Task: estimate the MACE-MPA-0 (machine-learned potential) result for a two-dimensional crystal of C (-0.5% uniaxial strain in its plane, at right angles to a shortest lattice vector) (remark: without LO-TO splitting).
Answer: ω$_{max}$(Γ) 1238 1/cm

Task: estimate the r2SCAN result for a two-dimensional crystal of ordered W$_{0.5}$Mo$_{0.5}$SSe (remark: without LO-TO splitting).
Answer: ω$_{max}$(Γ) 409 1/cm

Q: What does PBEsol give for LiAgCl$_2$ in R$\bar{3}$m, no. 166 (+1.6% uniaxial strain along [1-100], other dimensions held) (remark: without LO-TO splitting)?
A: The ω$_{max}$(Γ) is 267 1/cm.

Q: What does PET-OMat-S (machine-learned potential) give for LiAlTe$_2$ in R3m, no. 160 (remark: without LO-TO splitting)?
A: The ω$_{max}$(Γ) is 383 1/cm.

Q: What does LDA give for In$_2$AlAs$_2$Sb in P3m1, no. 156 (at 2 GPa) (remark: without LO-TO splitting)?
A: The ω$_{max}$(Γ) is 322 1/cm.

Task: estimate the LDA result for GaSb (+3% uniaxial strain along [111]) (remark: without LO-TO splitting).
Answer: ω$_{max}$(Γ) 226 1/cm
When GaSb (F-43m) is measured, the highest zone-centre phonon is 226 cm⁻¹ (by Raman scattering, on a bulk sample).

Q: What does PBEsol give for ordered In$_{0.5}$Ga$_{0.5}$P$_{0.5}$Sb$_{0.5}$ in Pmm2, no. 25 (-0.8% biaxial strain in the (010) plane) (remark: without LO-TO splitting)?
A: The ω$_{max}$(Γ) is 303 1/cm.

Q: What does PBEsol give for MgPdO$_2$ in R$\bar{3}$m, no. 166 (remark: without LO-TO splitting)?
A: The ω$_{max}$(Γ) is 468 1/cm.